Calculated properties

[MS2] fcc Ni, spin-restricted: V/N = 10.3 Å3/atom; vs experimental value: Ni (Fm-3m): volume = 10.94 Å³/atom (diffraction)